Computed values

- ZrFe4Au (space group F-43m): HSE06 softest optical mode frequency at q = 0 (negative if unstable) 102.4 cm^-1
- TaTi2Mo5 intermetallic (space group I4/mmm, No. 139): HSE06 softest optical mode frequency at q = 0 (negative if unstable) 121.9 cm^-1
- CrNi4 intermetallic (space group I4/m, No. 87), keeping the MoNi4 lattice: PET-OMat-S (machine-learned potential) softest optical mode frequency at q = 0 (negative if unstable) 175.1 cm^-1
- Y2RuNiZn (space group Imm2): PBEsol softest optical mode frequency at q = 0 (negative if unstable) 96.80 cm^-1
- cubic BaFeO3 (space group Pm-3m): HISS softest optical mode frequency at q = 0 (negative if unstable) 174.9 cm^-1
- CaAuHg3 intermetallic (space group I4mm, No. 107): r²SCAN softest optical mode frequency at q = 0 (negative if unstable) 24.65 cm^-1
- NbIr intermetallic (space group P4/mmm, No. 123), -0.8% (110) biaxial strain: N12 softest optical mode frequency at q = 0 (negative if unstable) 145.5 cm^-1
- SrBeSbH (space group P3m1), +3% uniaxial strain along [0001]: SOGGA11 softest optical mode frequency at q = 0 (negative if unstable) 106.1 cm^-1
- aluminum nitride (AlN): r²SCAN softest optical mode frequency at q = 0 (negative if unstable) 249.4 cm^-1, average lattice thermal conductivity at room temperature 329.8 W m⁻¹ K⁻¹, lattice contribution to the thermal conductivity normal to the c axis at room temperature 342.0 W m⁻¹ K⁻¹, phonon thermal conductivity along the c-axis at room temperature 305.4 W m⁻¹ K⁻¹, average κ_L at room temperature (isotopically pure) 330.2 W m⁻¹ K⁻¹; vs experimental value: thermal conductivity 285 W/(m K) (300 K), thermal conductivity 170 W/(m K) (manufacturer's data), thermal conductivity 285 W/(m K) (295 K)
- TiMo2V intermetallic (space group F-43m, No. 216): MACE-MPA-0 (machine-learned potential) softest optical mode frequency at q = 0 (negative if unstable) 195.1 cm^-1
- RbKZn2P2 (space group P-3m1): PET-OMAD-S (machine-learned potential) softest optical mode frequency at q = 0 (negative if unstable) 57.44 cm^-1
- aluminum oxide (Al2O3) (space group P63/mmc, No. 194): PBEsol softest optical mode frequency at q = 0 (negative if unstable) 154.0 cm^-1, average lattice thermal conductivity at room temperature 15.87 W m⁻¹ K⁻¹, lattice contribution to the thermal conductivity normal to the c axis at room temperature 15.43 W m⁻¹ K⁻¹, phonon thermal conductivity along the c-axis at room temperature 16.73 W m⁻¹ K⁻¹, average κ_L at room temperature (isotopically pure) 15.88 W m⁻¹ K⁻¹; vs experimental value: Al2O3 (corundum, R-3c): thermal conductivity 0.3 W/(cm K) (in the basal plane, 298 K); Al2O3 (phase not stated): thermal conductivity 29 W/(m K); Al2O3 (sapphire, R-3c): thermal conductivity 40 W/(m K) (single crystal, along c, 298 K)
- ilmenite-type CaSnO3, -2% (0001) biaxial strain: r²SCAN softest optical mode frequency at q = 0 (negative if unstable) 158.8 cm^-1, average ε_∞ 3.534, direction-averaged n(0) 1.880, extraordinary minus ordinary refractive index -0.058
- CdZn3S3Te (space group P3m1, No. 156), uniaxial strain ε = -0.75% along [1-100]: PET-MAD-S 1.6 (machine-learned potential) softest optical mode frequency at q = 0 (negative if unstable) 40.71 cm^-1
- In5GaAs2Sb4 (space group C2, No. 5): SOGGA softest optical mode frequency at q = 0 (negative if unstable) 38.52 cm^-1
- cadmium mercury zinc sulfide (Cd2HgZn2S5) (space group R3m, No. 160): MACE-MPA-0 (machine-learned potential) softest optical mode frequency at q = 0 (negative if unstable) 25.37 cm^-1